{"compound": "PdPt3Ga8", "space_group": "Pm-3m", "method": "SevenNet-l3i5 (machine-learned potential)", "B_0 [GPa]": 92}
{"compound": "CaNiF6", "space_group": "R-3", "system": "+1.2% biaxial strain parallel to (11-20)", "method": "HSE06", "unit cell dimension c [Å]": 14.15, "mass per unit volume [g/cm3]": 3.176, "average nearest-neighbor distance ⟨d_NN⟩ [Å]": 1.835, "shortest bond length from Ca to its first coordination sphere [Å]": 2.290, "longest center-to-vertex distance in the Ca coordination polyhedron [Å]": 2.300, "ε_⊥ (normal to the (11-20) plane) [%]": -0.389}
{"compound": "Al6P4SbAs", "space_group": "C222", "method": "PBEsol", "remark": "doubtful", "CBM effective mass [m0]": 0.30}
{"compound": "LuAl2CNO", "space_group": "R-3m", "method": "PBEsol", "E_form [eV per atom]": -1.63}
{"compound": "Ge5SnS5Se", "space_group": "P3m1", "system": "at 1.5 GPa", "method": "PBEsol", "volume strain ε_V [%]": -2.689}
{"compound": "RaPtCl6", "space_group": "R-3m", "system": "+0.75% biaxial strain parallel to (0001)", "method": "PBEsol", "optical transition energy (median) [eV]": 5.673, "strain energy per atom [meV/atom]": 0.131, "average in-plane stress (tensile positive) [GPa]": 0.230}
{"compound": "NaTl2TaSe4", "space_group": "I-42m", "method": "PET-OMat-S (machine-learned potential)", "elastic stiffness constant C44 [GPa]": 0.90, "Poisson's ratio (Hill)": 0.405, "polycrystalline P-wave velocity [km/s]": 2.009, "isotropic aggregate V_S [km/s]": 0.804, "Debye temperature (elastic) [K]": 86.64}
{"compound": "Co4CuIn3", "space_group": "P4/mmm", "method": "r2SCAN", "density of electronic states g(E) within roughly 0.2 eV on either side of the Fermi level [states/eV per atom]": 0.580, "electron spin polarization in an energy window around E_F [%]": -43.73, "shear modulus (VRH average) [GPa]": 55.84, "Young's modulus E in the Hill approximation [GPa]": 145.9, "elastic stiffness constant C11 [GPa]": 163.5, "elastic stiffness constant C12 [GPa]": 113.0}
{"compound": "Zn3Mg3Se5Te", "space_group": "C2/m", "method": "PET-MAD-S 1.6 (machine-learned potential)", "B_0 [GPa]": 41}
{"compound": "GdNdO2", "space_group": "R-3m", "method": "PBEsol", "unit-cell edge length a [Å]": 3.444, "unit cell dimension c [Å]": 17.04, "mass per unit volume [g/cm3]": 9.493, "average nearest-neighbor distance ⟨d_NN⟩ [Å]": 2.416}
{"compound": "LiZn2ScO4", "space_group": "I-42m", "method": "PBEsol", "lowest optical-branch frequency at the BZ center (negative for an imaginary mode) [cm-1]": 146.6, "mean electronic dielectric constant ε_∞": 3.978, "static refractive index n(0) averaged over directions": 1.994, "linear birefringence (e-ray index minus o-ray index)": 0.033}
{"compound": "CuV2Se4", "space_group": "C2/m", "method": "PET-OMat-S (machine-learned potential)", "E_form [eV per atom]": -0.57}
{"compound": "Ti5Cu4Pt", "space_group": "P4/mmm", "method": "r2SCAN+rVV10", "E_form [eV per atom]": -0.25}
{"compound": "TeO2", "space_group": "C2/c", "lab value": "TeO2 (P41212): formation enthalpy -77.1 kcal/mol, or -1.11 eV/atom (298 K)", "method": "revTPSS", "remark": "doubtful: it includes the strain energy of another functional's geometry", "E_form [eV per atom]": -1.04}
{"compound": "AgZnTe2", "space_group": "Amm2", "method": "BEEF-vdW", "remark": "doubtful: it includes the strain energy of another functional's geometry", "total-energy difference E − E(ordered I-42d) [meV/atom]": -4.499}
{"compound": "C4H12Al2B12Cl12", "space_group": "P2_1/c", "system": "at p = 3 GPa", "lab value": "C4H12Al2B12Cl12 (P21/c) at ambient pressure: volume 15.47 Å³/atom (100 K, diffraction)", "method": "HSE06+D3", "volume per atom [A^3/atom]": 13.0}
{"compound": "C12H12N2Te2", "space_group": "P-1", "system": "at p = 3 GPa", "lab value": "C12H12N2Te2 (P-1) at ambient pressure: volume 11.63 Å³/atom (93 K, diffraction)", "method": "rVV10", "volume per atom [A^3/atom]": 9.8}
{"compound": "HfNb3Pt8", "space_group": "Immm", "method": "r2SCAN", "E_form [eV per atom]": -0.85}
{"compound": "Cu2ZnSnS4", "space_group": "I-4", "system": "-3.6% uniaxial strain along [110]", "method": "GLLB-SC", "calculated band-gap energy [eV]": 1.31}
{"compound": "SiC2N4", "space_group": "Pn-3m", "system": "+2.4% biaxial strain parallel to (111)", "method": "G0W0+BSE", "binding energy E_bind of the lowest momentum-direct exciton [eV]": 2.058}
{"compound": "LiNi2Al", "space_group": "P4/mmm", "method": "SevenNet-l3i5 (machine-learned potential)", "lowest optical-branch frequency at the BZ center (negative for an imaginary mode) [cm-1]": 171.8}
{"compound": "ordered Ga0.25Al0.75As0.25Sb0.75", "space_group": "P3m1", "system": "+2% biaxial strain parallel to (10-10)", "method": "LDA", "remark": "doubtful: the k-mesh, or the interpolation on it, may be too coarse", "density of electronic states g(E) within roughly 0.2 eV on either side of the Fermi level [states/eV per atom]": 0.033}
{"compound": "MgZr6Al", "space_group": "Amm2", "method": "PBEsol", "volume per atom [A^3/atom]": 20.9}
{"compound": "SnSeO", "space_group": "P3_1", "method": "B1WC", "calculated E_g^dir [eV]": 2.300}